First-principles data

According to SG4, theta-TaN (shear strain of +6.75% between the [1-100] and [11-20] directions) has a mean density of states in a window of roughly ±0.2 eV centred on E_F of 0.036 states/eV per atom, a strain energy per atom of 36.22 meV/atom and a shear stress τ of 16.40 GPa. At the r2SCAN meta-GGA level, monoclinic Ti2CN (C2/m) (uniaxially strained by +3% along [100]) shows a mean density of states in a window of roughly ±0.2 eV centred on E_F of 0.321 states/eV per atom, a strain energy per atom of 13.00 meV/atom and a σ_uniaxial (tensile > 0) of 14.30 GPa. According to HISS+SOC, rhombohedral Bi6AgCo (R-3) has a mean density of states in a window of roughly ±0.2 eV centred on E_F of 0.492 states/eV per atom. According to LAK, rhombohedral Al2Co4FeCr (R-3m) has a mean density of states in a window of roughly ±0.2 eV centred on E_F of 0.576 states/eV per atom, a spin polarisation of the electronic states near the Fermi level of -3.82 % and a largest local magnetic moment (spin contribution) of 2.953 μ_B. At the GGA-PBEsol level, monoclinic GaAlZn8 (C2/m) (-1% equibiaxial strain in (001)) shows a mean density of states in a window of roughly ±0.2 eV centred on E_F of 0.290 states/eV per atom and a mean biaxial stress (tension positive) of -1.435 GPa. According to r2SCAN+SOC, cubic PdCr3 (Pm-3n) has a mean density of states in a window of roughly ±0.2 eV centred on E_F of 1.339 states/eV per atom. At the SOGGA level, triclinic SnZnGePAs (P1) shows a mean density of states in a window of roughly ±0.2 eV centred on E_F of 0.038 states/eV per atom. According to r2SCAN meta-GGA, monoclinic AuCuSc3 (P2/m) has a mean density of states in a window of roughly ±0.2 eV centred on E_F of 0.782 states/eV per atom. According to DFT-LDA, orthorhombic Sn3Fe2Hf (Cmmm) has a mean density of states in a window of roughly ±0.2 eV centred on E_F of 0.769 states/eV per atom. According to DFT-LDA, TiNiGe (P-6m2) has a mean density of states in a window of roughly ±0.2 eV centred on E_F of 0.677 states/eV per atom and an average band velocity magnitude at E_F of 2.967 10⁵ m/s. According to HSE06 hybrid DFT, monoclinic Al5NiRu4 (C2/m) (uniaxially strained by +3% along [010]) has a mean density of states in a window of roughly ±0.2 eV centred on E_F of 0.241 states/eV per atom, a strain energy per atom of 11.32 meV/atom and a σ_uniaxial (tensile > 0) of 9.330 GPa. According to revTPSS, tetragonal InMnNb2 (P4/mmm) has a mean density of states in a window of roughly ±0.2 eV centred on E_F of 0.731 states/eV per atom and an average band velocity magnitude at E_F of 3.667 10⁵ m/s. According to OFR2, monoclinic Ni5Pd2Pt2 (C2/m) has a mean density of states in a window of roughly ±0.2 eV centred on E_F of 1.373 states/eV per atom, a spin polarisation of the electronic states near the Fermi level of -68.21 % and a largest local magnetic moment (spin contribution) of 0.822 μ_B. At the HSE06 hybrid DFT level, Ta3CrW2C3 (P3m1) (on the lattice of Ta3NbW2C3) shows a mean density of states in a window of roughly ±0.2 eV centred on E_F of 0.294 states/eV per atom. At the DFT-LDA level, tetragonal TiSrSb (I4/mmm) shows a mean density of states in a window of roughly ±0.2 eV centred on E_F of 1.136 states/eV per atom. According to OFR2, tetragonal Ga5Co4Fe (P4/mmm) has a mean density of states in a window of roughly ±0.2 eV centred on E_F of 0.493 states/eV per atom, a spin polarisation of the electronic states near the Fermi level of -10.53 % and a largest local magnetic moment (spin contribution) of 2.205 μ_B. According to HSE06 hybrid DFT, tetragonal Al5Co4Ta (P4/mmm) has a mean density of states in a window of roughly ±0.2 eV centred on E_F of 0.264 states/eV per atom. According to r2SCAN+rVV10, trigonal IrRu2O6 (P-3m1) has a mean density of states in a window of roughly ±0.2 eV centred on E_F of 0.343 states/eV per atom. According to GGA-PBEsol, orthorhombic Ir3FeHf2 (Cmmm) (uniaxial ε_[001] = +1.5%, ε_⊥ = 0) has a mean density of states in a window of roughly ±0.2 eV centred on E_F of 0.783 states/eV per atom, a spin polarisation of the electronic states near the Fermi level of -36.50 %, a largest local magnetic moment (spin contribution) of 2.094 μ_B, a strain energy per atom of 3.962 meV/atom and a σ_uniaxial (tensile > 0) of 5.303 GPa. At the GGA-PBEsol level, SrCu (R-3m) (+1.5% biaxial strain in the (0001) plane) shows a mean density of states in a window of roughly ±0.2 eV centred on E_F of 0.569 states/eV per atom, an average band velocity magnitude at E_F of 4.801 10⁵ m/s, a strain energy per atom of 2.467 meV/atom and a mean biaxial stress (tension positive) of 1.013 GPa. At the r2SCAN meta-GGA level, WRh3 (P63/mmc) shows a mean density of states in a window of roughly ±0.2 eV centred on E_F of 0.716 states/eV per atom. According to optB88-vdW, UCu2Si2 (P4/nmm) (+3% biaxial strain in the (100) plane) has a mean density of states in a window of roughly ±0.2 eV centred on E_F of 1.339 states/eV per atom, a spin polarisation of the electronic states near the Fermi level of 76.59 % and a largest local magnetic moment (spin contribution) of 2.092 μ_B. Experimentally, unstrained UCu2Si2 (I4/mmm) has an ordered moment of 2 μB (for U, neutron powder diffraction). At the PBEsol+SOC level, trigonal Al2Ir3Mn (P-3m1) (10 GPa) shows a mean density of states in a window of roughly ±0.2 eV centred on E_F of 0.353 states/eV per atom, a largest local magnetic moment (spin contribution) of 3.311 μ_B and a maximum absolute local orbital moment of 0.077 μ_B. At the HSE06 hybrid DFT level, trigonal Cu7Co2 (P-31m) shows a mean density of states in a window of roughly ±0.2 eV centred on E_F of 0.267 states/eV per atom, a spin polarisation of the electronic states near the Fermi level of -14.76 % and a largest local magnetic moment (spin contribution) of 1.978 μ_B.